crystal & space group & measured & method & bulk elastic modulus [GPa] \\
\hline
PdPtSi & Pm, #6 & - & SevenNet-l3i5 (machine-learned potential) & 187 \\
SnSiO4 & F-43m & - & rigid-ion Morse (force field) & 97 \\
NbP & P$\bar{6}$m2, #187 & NbP (I41md): bulk modulus = 207 GPa (synchrotron XRD in a diamond anvil cell) & PET-OMat-S (machine-learned potential) & 184 \\
NbO$_4$Ta & Pmn2$_1$, #31 & - & PET-MAD-S 1.6 (machine-learned potential) & 224 \\
B2 NiSi & - & NiSi (Pnma): bulk modulus = 165 GPa (powder, 300 K, synchrotron X-ray diffraction in a diamond anvil cell) & MACE-MPA-0 (machine-learned potential) & 168 \\
Co$_2$IN & P3m1, #156 & - & PET-OMat-S (machine-learned potential) & 65 \\
Co$_2$Ni$_9$Pt & P4/mmm, #123 & - & MACE-MPA-0 (machine-learned potential) & 222 \\
InN$_3$ScY & P3m1, #156 & - & PET-MAD-S 1.6 (machine-learned potential) & 173 \\
CNNbRu & P$\bar{6}$m2, #187 & - & PET-OMAD-S (machine-learned potential) & 261 \\
PdNi3 & Cmmm & - & EAM (force field) & 156 \\
Lu$_2$Pd$_2$Si & P4/mbm, #127 & - & PET-OMat-S (machine-learned potential) & 97 \\
Hf$_2$N$_3$Zr$_2$ & R3m, #160 & - & PET-OMAD-S (machine-learned potential) & 196 \\